With MACE-MPA-0 (machine-learned potential), we obtain for Ba4Hg2As3P in #8 a Hill shear modulus of 16.62 GPa, a VRH-averaged elastic modulus E of 42.63 GPa, a frequency of the highest optical mode at Γ in the computed cell of 206.2 1/cm, an enthalpy of mixing ΔH_mix from the Cmc21 end members Ba2HgAs2 and Ba2HgP2 of -0.441 meV per atom, a polycrystalline Poisson's ratio ν (Hill average) of 0.282 and a longitudinal sound speed in the polycrystalline material of 3.006 km/s.

With SevenNet-0 (machine-learned potential), we obtain for Li4Ba4Bi3Sb in #107 a Hill shear modulus of 15.78 GPa, a VRH-averaged elastic modulus E of 40.54 GPa, a frequency of the highest optical mode at Γ in the computed cell of 263.9 1/cm, an enthalpy of mixing ΔH_mix from the P4/nmm end members LiBaBi and LiBaSb of 1.485 meV per atom, a polycrystalline Poisson's ratio ν (Hill average) of 0.285 and a longitudinal sound speed in the polycrystalline material of 3.028 km/s.

With N12, we obtain for CoPtCu(110) surface in #107 (11.3 Å thick film) a density of states within about 0.2 eV of the Fermi energy of 1.022 states/eV per atom, a spin polarization near the Fermi level of -65.69 % and a largest local spin magnetic moment μ_spin of 1.760 μ_B.

With GGA-PBEsol, we obtain for Pb substituting for Bi in In4BiTe2 in I41/amd (1 in 4) (remark: doubtful) an energy of substitution of 0.2 eV.

With r²SCAN, we obtain for TaVMo in #129 a length of lattice vector a of 3.146 Å, a c-axis lattice parameter of 9.471 Å, a volumetric mass density of 11.62 g cm⁻³, an avg. NN distance rNN of 2.681 Å and a shortest interatomic distance of 2.647 Å.

With HSE, we obtain for a neutral missing lithium atom in LiLa2CuO2S2 in #115 (32-site supercell) a calculated largest energy gap near the Fermi level of 3.309 eV and a calculated HOMO-LUMO gap of 0.000 eV.

With r2SCAN+rVV10, we obtain for the (11-20) surface of MgZr2N in R3m (9.8 Å film) a work function of 3.2 eV.

With r²SCAN, we obtain for Mg2Si(010) surface in #62 (8.3 Å thick film) an avg. NN distance rNN of 2.643 Å, an extent of the slab's atomic coordinates along the surface normal of 6.446 Å and a shortest interatomic distance of 2.591 Å.

With GGA-PBEsol, we obtain for O substituting for S in Cu2ZnSnS4 in I-42m (1 in 16) an energy of substitution of -0.5 eV.

With WC, we obtain for mercury replacing silver in Ag2SiTe3 in #8 (1 in every 12 substituted) a calculated largest energy gap near the Fermi level of 0.242 eV and a calculated HOMO-LUMO gap of 0.000 eV.

With r²SCAN, we obtain for LaCuS2(100) surface in #62 (21.5 Å thick film) a calculated minimum direct band gap of 1.900 eV.

Calculations on perovskite KVF3 with PBEsol+U (remark: not the ground state) yield a largest local spin magnetic moment μ_spin of 2.739 μ_B.

Calculations on the (11-20) surface of GaAl4N2As3 in R3m (3.7 Å film) with r²SCAN yield an avg. NN distance rNN of 2.113 Å, an extent of the slab's atomic coordinates along the surface normal of 2.932 Å and a shortest interatomic distance of 1.797 Å.

With evGW0@r2SCAN, we obtain for barium replacing strontium in α-SrTa2O6 (1 in every 4 substituted) a calculated largest energy gap near the Fermi level of 4.942 eV and a calculated HOMO-LUMO gap of 4.942 eV. Experiment gives undoped SrTa2O6 (Pnma) a band gap of 4.4 eV (powder, diffuse-reflection absorption spectroscopy).

Calculations on KFe2Se3 in Cmcm with GGA-PBEsol yield a density of states within about 0.4 eV of the Fermi energy of 0.700 states/eV per atom, a spin polarization near the Fermi level of -5.55 % and a largest local spin magnetic moment μ_spin of 0.158 μ_B. Experimentally, KFe2Se3 (Cmcm) has an ordered moment of 2.1 μB (for Fe, 5 K, neutron powder diffraction).

Calculations on a (0001) surface slab of Cr3N2 (approx. thickness 7 Å, C instead of the outermost N) with HSE03 yield a calculated E_gap of 0.0 eV.

With HSE, we obtain for neutral interstitial oxygen in WGeSi in #107 (36-atom cell, chemical potentials of the pure elements) (remark: doubtful: it includes the strain energy of another functional's geometry) a ΔEf of 1.9 eV.

With r²SCAN, we obtain for the (10-10) surface of TiPdIn in P-62m (4.4 Å film) a net magnetic moment μ of 0.3 μ_B/atom.

Calculations on neutral interstitial argon in Ba2Sr2Pd in #123 (30-atom cell, chemical potentials of the pure elements) with r2SCAN+SOC (remark: doubtful: it includes the strain energy of another functional's geometry) yield a ΔEf of 1.1 eV.

Calculations on TiAl3 in #139 with HLE17 yield a density of states within about 0.4 eV of the Fermi energy of 0.423 states/eV per atom.

With HSE, we obtain for indium replacing tungsten (site 2 of 2) in TaNbW2Se8 in #156 (1 in every 8 substituted) (remark: doubtful: it includes the strain energy of another functional's geometry) an energy of substitution of 4.2 eV.

With HSE, we obtain for Cr substituting for Mo (site 1 of 3) in Mo3SnS7Te in P3m1 (1 in 9) (remark: doubtful: it includes the strain energy of another functional's geometry) an energy of substitution of 1.5 eV.

With WC, we obtain for zinc replacing manganese (site 1 of 2) in RuMn3S6 in #148 (1 in every 9 substituted) (remark: not the ground state; doubtful: it includes the strain energy of another functional's geometry) an energy of substitution of 0.3 eV.

Calculations on a neutral missing gallium atom (site 3 of 4) in Ga4Al4P7As in #1 (32-site supercell) with N12 yield a calculated largest energy gap near the Fermi level of 1.432 eV and a calculated HOMO-LUMO gap of 0.000 eV.